Computed values

Mg₃Te₂S (Cc, No. 9) by Boltzmann equation in r²SCAN+rVV10 => ratio of coherence conductivity κc to total lattice thermal conductivity κL at room temperature (BTE with the r2SCAN functional) 1.34 %, κL,max/κL,min at room temperature (r2SCAN, BTE) 1.20, smallest principal value of the lattice thermal conductivity tensor at room temperature from the Boltzmann transport equation with r²SCAN 6.36 W/mK, mean relative phonon linewidth at room temperature (BTE, r2SCAN) 0.91 %, Tr(κL)/3 at room temperature from DFT (r2SCAN) and the Boltzmann transport equation 7.07 W/mK, r²SCAN+rVV10 κl,avg at room temperature and grain size d = 20 nm 1.62 W/mK
Au₄SiO₄ (P4₂/n, No. 86) by Boltzmann equation in r²SCAN => ratio of coherence conductivity κc to total lattice thermal conductivity κL at room temperature (BTE with the r2SCAN functional) 4.83 %, κL,max/κL,min at room temperature (r2SCAN, BTE) 1.24, smallest principal value of the lattice thermal conductivity tensor at room temperature from the Boltzmann transport equation with r²SCAN 2.68 W/mK, mean relative phonon linewidth at room temperature (BTE, r2SCAN) 1.39 %, Tr(κL)/3 at room temperature from DFT (r2SCAN) and the Boltzmann transport equation 3.11 W/mK
SrBa₂TeO₆ (R3̄, No. 148) by Boltzmann equation in r²SCAN => ratio of coherence conductivity κc to total lattice thermal conductivity κL at room temperature (BTE with the r2SCAN functional) 34.45 %, κL,max/κL,min at room temperature (r2SCAN, BTE) 1.04, smallest principal value of the lattice thermal conductivity tensor at room temperature from the Boltzmann transport equation with r²SCAN 0.86 W/mK, mean relative phonon linewidth at room temperature (BTE, r2SCAN) 7.06 %, Tr(κL)/3 (r2SCAN, T = 300 K) 0.866 W/mK
In₂CdGeSb₄ (I4̄2m, No. 121) by Boltzmann equation in r²SCAN+rVV10 => ratio of coherence conductivity κc to total lattice thermal conductivity κL at room temperature (BTE with the r2SCAN functional) 1.40 %, mean relative phonon linewidth at room temperature (BTE, r2SCAN) 1.29 %
Sn₂Ca₅As₆ (Pbam, No. 55) by Boltzmann equation in r²SCAN+rVV10 => ratio of coherence conductivity κc to total lattice thermal conductivity κL at room temperature (BTE with the r2SCAN functional) 16.32 %, lattice thermal conductivity anisotropy κ_max/κ_min at room temperature (dispersion-corrected r2SCAN) 2.56, κ_lat along the lowest-conductivity axis (T = 300 K, r2SCAN+rVV10) 0.81 W/mK, r2SCAN+vdW average phonon linewidth-to-frequency ratio at room temperature 2.6 %, Tr(κL)/3 at room temperature from DFT (r2SCAN) and the Boltzmann transport equation 1.31 W/mK
β-TiBa₂O₄ by Boltzmann equation in r²SCAN => ratio of coherence conductivity κc to total lattice thermal conductivity κL at room temperature (BTE with the r2SCAN functional) 29.37 %, lattice thermal conductivity anisotropy κ_max/κ_min at room temperature (r2SCAN) 1.48, smallest principal value of the lattice thermal conductivity tensor at room temperature calculated with the r²SCAN functional 1.05 W/mK, mean relative phonon linewidth at room temperature (r2SCAN) 4.9 %, Tr(κL)/3 at room temperature from DFT (r2SCAN) and the Boltzmann transport equation 1.25 W/mK
ZrMg₂O₄ (P4₁22, No. 91) by Boltzmann equation in r²SCAN => ratio of coherence conductivity κc to total lattice thermal conductivity κL at room temperature (BTE with the r2SCAN functional) 5.27 %, lattice thermal conductivity anisotropy κ_max/κ_min at room temperature (r2SCAN) 1.09, smallest principal value of the lattice thermal conductivity tensor at room temperature calculated with the r²SCAN functional 10.52 W/mK, mean relative phonon linewidth at room temperature (r2SCAN) 1.4 %, Tr(κL)/3 at room temperature from DFT (r2SCAN) and the Boltzmann transport equation 10.85 W/mK
ZnSb2O4 (P42/mbc) by Boltzmann equation in r²SCAN => ratio of coherence conductivity κc to total lattice thermal conductivity κL at room temperature (BTE with the r2SCAN functional) 17.92 %, κL,max/κL,min at room temperature (r2SCAN, BTE) 1.80, smallest principal value of the lattice thermal conductivity tensor at room temperature from the Boltzmann transport equation with r²SCAN 1.63 W/mK, mean relative phonon linewidth at room temperature (BTE, r2SCAN) 3.26 %, Tr(κL)/3 at room temperature from DFT (r2SCAN) and the Boltzmann transport equation 2.06 W/mK
SnHgRb₂Te₄ (I4̄2m, No. 121) by Boltzmann equation in r²SCAN => ratio of coherence conductivity κc to total lattice thermal conductivity κL at room temperature (BTE with the r2SCAN functional) 14.25 %, lattice thermal conductivity anisotropy κ_max/κ_min at room temperature (r2SCAN) 2.13, smallest principal value of the lattice thermal conductivity tensor at room temperature calculated with the r²SCAN functional 0.39 W/mK, mean relative phonon linewidth at room temperature (r2SCAN) 4.7 %, Tr(κL)/3 at room temperature from DFT (r2SCAN) and the Boltzmann transport equation 0.54 W/mK
SnBeCu₂Te₄ (I4̄, No. 82) by Boltzmann equation in r²SCAN+rVV10 => ratio of coherence conductivity κc to total lattice thermal conductivity κL at room temperature (BTE with the r2SCAN functional) 0.57 %, κL,max/κL,min at room temperature (r2SCAN, BTE) 1.17, smallest principal value of the lattice thermal conductivity tensor at room temperature from the Boltzmann transport equation with r²SCAN 8.39 W/mK, mean relative phonon linewidth at room temperature (BTE, r2SCAN) 1.01 %, Tr(κL)/3 at room temperature from DFT (r2SCAN) and the Boltzmann transport equation 9.36 W/mK
WCa₂SrN₄ (Pbca, No. 61) by Boltzmann equation in r²SCAN => ratio of coherence conductivity κc to total lattice thermal conductivity κL at room temperature (BTE with the r2SCAN functional) 19.90 %, mean relative phonon linewidth at room temperature (BTE, r2SCAN) 2.59 %
kesterite-type SnZnCu₂S₄ by Boltzmann equation in r²SCAN => ratio of coherence conductivity κc to total lattice thermal conductivity κL at room temperature (BTE with the r2SCAN functional) 1.44 %, κL,max/κL,min at room temperature (r2SCAN, BTE) 1.03, smallest principal value of the lattice thermal conductivity tensor at room temperature from the Boltzmann transport equation with r²SCAN 9.33 W/mK, mean relative phonon linewidth at room temperature (BTE, r2SCAN) 2.09 %, Tr(κL)/3 at room temperature from DFT (r2SCAN) and the Boltzmann transport equation 9.43 W/mK, direction-averaged κL (r2SCAN, 300 K, 20 nm grains) 1.85 W/mK [expt.: thermal conductivity 4.72 W/(m K) (300 K)]
BaGe2O5 (Cmce) by Boltzmann equation in r²SCAN => ratio of coherence conductivity κc to total lattice thermal conductivity κL at room temperature (BTE with the r2SCAN functional) 6.81 %, κL,max/κL,min at room temperature (r2SCAN, BTE) 2.72, smallest principal value of the lattice thermal conductivity tensor at room temperature from the Boltzmann transport equation with r²SCAN 2.40 W/mK, mean relative phonon linewidth at room temperature (BTE, r2SCAN) 1.73 %, Tr(κL)/3 (r2SCAN, T = 300 K) 4.72 W/mK
Ti₂Ce₅O₁₂ (C2/m, No. 12) by Boltzmann equation in r²SCAN => ratio of coherence conductivity κc to total lattice thermal conductivity κL at room temperature (BTE with the r2SCAN functional) 11.46 %, mean relative phonon linewidth at room temperature (r2SCAN) 3.8 %
AlKSb₄ (Pnma, No. 62) by Boltzmann equation in r²SCAN => ratio of coherence conductivity κc to total lattice thermal conductivity κL at room temperature (BTE with the r2SCAN functional) 5.52 %, lattice thermal conductivity anisotropy κ_max/κ_min at room temperature (r2SCAN) 4.43, smallest principal value of the lattice thermal conductivity tensor at room temperature calculated with the r²SCAN functional 0.66 W/mK, mean relative phonon linewidth at room temperature (r2SCAN) 1.6 %, Tr(κL)/3 at room temperature from DFT (r2SCAN) and the Boltzmann transport equation 1.42 W/mK
Sr₂BaO₃ (P3̄m1, No. 164) by Boltzmann equation in r²SCAN => ratio of coherence conductivity κc to total lattice thermal conductivity κL at room temperature (BTE with the r2SCAN functional) 6.22 %, κL,max/κL,min at room temperature (r2SCAN, BTE) 1.02, smallest principal value of the lattice thermal conductivity tensor at room temperature from the Boltzmann transport equation with r²SCAN 4.14 W/mK, mean relative phonon linewidth at room temperature (BTE, r2SCAN) 3.79 %, Tr(κL)/3 at room temperature from DFT (r2SCAN) and the Boltzmann transport equation 4.20 W/mK, direction-averaged κL (r2SCAN, 300 K, 20 nm grains) 2.23 W/mK
rocksalt CaO (Fm3̄m, No. 225) by Boltzmann equation in r²SCAN => ratio of coherence conductivity κc to total lattice thermal conductivity κL at room temperature (BTE with the r2SCAN functional) 0.53 %, κL,max/κL,min at room temperature (r2SCAN, BTE) 1.00, smallest principal value of the lattice thermal conductivity tensor at room temperature from the Boltzmann transport equation with r²SCAN 28.21 W/mK, mean relative phonon linewidth at room temperature (BTE, r2SCAN) 1.50 %, Tr(κL)/3 at room temperature from DFT (r2SCAN) and the Boltzmann transport equation 28.21 W/mK, direction-averaged κL (r2SCAN, 300 K, 20 nm grains) 10.25 W/mK [expt.: thermal conductivity 27 W/(m K) (300 K)]
PbMg₂SiP₄ (I4̄, No. 82) by Boltzmann equation in r²SCAN => ratio of coherence conductivity κc to total lattice thermal conductivity κL at room temperature (BTE with the r2SCAN functional) 0.74 %, κL,max/κL,min at room temperature (r2SCAN, BTE) 1.12, smallest principal value of the lattice thermal conductivity tensor at room temperature from the Boltzmann transport equation with r²SCAN 11.59 W/mK, mean relative phonon linewidth at room temperature (BTE, r2SCAN) 0.69 %, Tr(κL)/3 (r2SCAN, T = 300 K) 12.5 W/mK
thortveitite-type In₂Si₂O₇ by Boltzmann equation in r²SCAN => ratio of coherence conductivity κc to total lattice thermal conductivity κL at room temperature (BTE with the r2SCAN functional) 2.78 %, κL,max/κL,min at room temperature (r2SCAN, BTE) 1.39, smallest principal value of the lattice thermal conductivity tensor at room temperature from the Boltzmann transport equation with r²SCAN 7.82 W/mK, mean relative phonon linewidth at room temperature (BTE, r2SCAN) 1.65 %, Tr(κL)/3 (r2SCAN, T = 300 K) 9.3 W/mK
Mg₅SeS₄ (I4/mmm, No. 139) by Boltzmann equation in r²SCAN => ratio of coherence conductivity κc to total lattice thermal conductivity κL at room temperature (BTE with the r2SCAN functional) 6.15 %, κL,max/κL,min at room temperature (r2SCAN, BTE) 1.45, smallest principal value of the lattice thermal conductivity tensor at room temperature from the Boltzmann transport equation with r²SCAN 5.76 W/mK, mean relative phonon linewidth at room temperature (BTE, r2SCAN) 2.12 %, Tr(κL)/3 at room temperature from DFT (r2SCAN) and the Boltzmann transport equation 7.50 W/mK
CuPt-ordered AlGaAs₂ (R3m, No. 160) by Boltzmann equation in r²SCAN => ratio of coherence conductivity κc to total lattice thermal conductivity κL at room temperature (BTE with the r2SCAN functional) 0.00 %, κL,max/κL,min at room temperature (r2SCAN, BTE) 1.18, smallest principal value of the lattice thermal conductivity tensor at room temperature from the Boltzmann transport equation with r²SCAN 39.22 W/mK, mean relative phonon linewidth at room temperature (BTE, r2SCAN) 0.30 %, Tr(κL)/3 (r2SCAN, T = 300 K) 43.91 W/mK [expt.: Al0.5Ga0.5As (alloy, F-43m): thermal conductivity 11 W/(m K) (alloy)]
chalcopyrite ZnGeAs₂ by Boltzmann equation in r²SCAN => ratio of coherence conductivity κc to total lattice thermal conductivity κL at room temperature (BTE with the r2SCAN functional) 1.00 %, κL,max/κL,min at room temperature (r2SCAN, BTE) 1.05, smallest principal value of the lattice thermal conductivity tensor at room temperature from the Boltzmann transport equation with r²SCAN 19.30 W/mK, mean relative phonon linewidth at room temperature (BTE, r2SCAN) 0.70 %, Tr(κL)/3 at room temperature from DFT (r2SCAN) and the Boltzmann transport equation 19.60 W/mK [expt.: thermal conductivity 11 W/(m K) (300 K)]
CoSb2-type RhP₂ by Boltzmann equation in r²SCAN => ratio of coherence conductivity κc to total lattice thermal conductivity κL at room temperature (BTE with the r2SCAN functional) 0.21 %, κL,max/κL,min at room temperature (r2SCAN, BTE) 1.18, smallest principal value of the lattice thermal conductivity tensor at room temperature from the Boltzmann transport equation with r²SCAN 39.26 W/mK, mean relative phonon linewidth at room temperature (BTE, r2SCAN) 0.26 %, Tr(κL)/3 (r2SCAN, T = 300 K) 43.5 W/mK
SrFeTeO6 (C2) by Boltzmann equation in r²SCAN => ratio of coherence conductivity κc to total lattice thermal conductivity κL at room temperature (BTE with the r2SCAN functional) 3.22 %, mean relative phonon linewidth at room temperature (BTE, r2SCAN) 1.65 %
Na₂GeO₃ (Cmc2₁, No. 36) by Boltzmann equation in r²SCAN => ratio of coherence conductivity κc to total lattice thermal conductivity κL at room temperature (BTE with the r2SCAN functional) 8.00 %, κL,max/κL,min at room temperature (r2SCAN, BTE) 1.43, smallest principal value of the lattice thermal conductivity tensor at room temperature from the Boltzmann transport equation with r²SCAN 4.31 W/mK, mean relative phonon linewidth at room temperature (BTE, r2SCAN) 2.70 %, Tr(κL)/3 (r2SCAN, T = 300 K) 5 W/mK
SnCd₂SiP₄ (I4̄, No. 82) by Boltzmann equation in r²SCAN+rVV10 => ratio of coherence conductivity κc to total lattice thermal conductivity κL at room temperature (BTE with the r2SCAN functional) 0.00 %, κL,max/κL,min at room temperature (r2SCAN, BTE) 1.18, smallest principal value of the lattice thermal conductivity tensor at room temperature from the Boltzmann transport equation with r²SCAN 10.66 W/mK, r2SCAN+vdW average phonon linewidth-to-frequency ratio at room temperature 1.0 %, Tr(κL)/3 at room temperature from DFT (r2SCAN) and the Boltzmann transport equation 11.91 W/mK
Be₄Se₃S (P4̄m2, No. 115) by Boltzmann equation in r²SCAN+rVV10 => ratio of coherence conductivity κc to total lattice thermal conductivity κL at room temperature (BTE with the r2SCAN functional) 0.17 %, κL,max/κL,min at room temperature (r2SCAN, BTE) 1.50, smallest principal value of the lattice thermal conductivity tensor at room temperature from the Boltzmann transport equation with r²SCAN 50.72 W/mK, mean relative phonon linewidth at room temperature (BTE, r2SCAN) 0.24 %, Tr(κL)/3 at room temperature from DFT (r2SCAN) and the Boltzmann transport equation 67.54 W/mK, r²SCAN+rVV10 κl,avg at room temperature and grain size d = 20 nm 9.48 W/mK
ThCu₂Sr₂Se₅ (C2/m, No. 12) by Boltzmann equation in r²SCAN+rVV10 => ratio of coherence conductivity κc to total lattice thermal conductivity κL at room temperature (BTE with the r2SCAN functional) 11.35 %, κL,max/κL,min at room temperature (r2SCAN, BTE) 2.24, smallest principal value of the lattice thermal conductivity tensor at room temperature from the Boltzmann transport equation with r²SCAN 0.87 W/mK, mean relative phonon linewidth at room temperature (BTE, r2SCAN) 2.94 %, Tr(κL)/3 at room temperature from DFT (r2SCAN) and the Boltzmann transport equation 1.28 W/mK
Sn₂Ba₃P₄ (P2₁/c, No. 14) by Boltzmann equation in r²SCAN+rVV10 => ratio of coherence conductivity κc to total lattice thermal conductivity κL at room temperature (BTE with the r2SCAN functional) 7.99 %, κL,max/κL,min at room temperature (r2SCAN, BTE) 1.48, smallest principal value of the lattice thermal conductivity tensor at room temperature from the Boltzmann transport equation with r²SCAN 2.02 W/mK, mean relative phonon linewidth at room temperature (BTE, r2SCAN) 1.26 %, Tr(κL)/3 at room temperature from DFT (r2SCAN) and the Boltzmann transport equation 2.47 W/mK
Sb₂Te₂S (R3̄m, No. 166) by Boltzmann equation in r²SCAN+rVV10 (remark: relaxed again to a volume 9% larger than its try's) => ratio of coherence conductivity κc to total lattice thermal conductivity κL at room temperature (BTE with the r2SCAN functional) 13.00 %, κL,max/κL,min at room temperature (r2SCAN, BTE) 3.87, smallest principal value of the lattice thermal conductivity tensor at room temperature from the Boltzmann transport equation with r²SCAN 0.54 W/mK, mean relative phonon linewidth at room temperature (BTE, r2SCAN) 5.00 %, Tr(κL)/3 at room temperature from DFT (r2SCAN) and the Boltzmann transport equation 1.58 W/mK
beta-TaLi₃O₄ by Boltzmann equation in r²SCAN => ratio of coherence conductivity κc to total lattice thermal conductivity κL at room temperature (BTE with the r2SCAN functional) 22.74 %, κL,max/κL,min at room temperature (r2SCAN, BTE) 1.08, smallest principal value of the lattice thermal conductivity tensor at room temperature calculated with the r²SCAN functional 2.87 W/mK, mean relative phonon linewidth at room temperature (BTE, r2SCAN) 4.33 %, Tr(κL)/3 at room temperature from DFT (r2SCAN) and the Boltzmann transport equation 2.95 W/mK
ScYSe₃ (Cmcm, No. 63) by Boltzmann equation in r²SCAN+rVV10 => ratio of coherence conductivity κc to total lattice thermal conductivity κL at room temperature (BTE with the r2SCAN functional) 8.22 %, κL,max/κL,min at room temperature (r2SCAN, BTE) 1.91, smallest principal value of the lattice thermal conductivity tensor at room temperature from the Boltzmann transport equation with r²SCAN 1.85 W/mK, mean relative phonon linewidth at room temperature (BTE, r2SCAN) 1.98 %, Tr(κL)/3 at room temperature from DFT (r2SCAN) and the Boltzmann transport equation 2.43 W/mK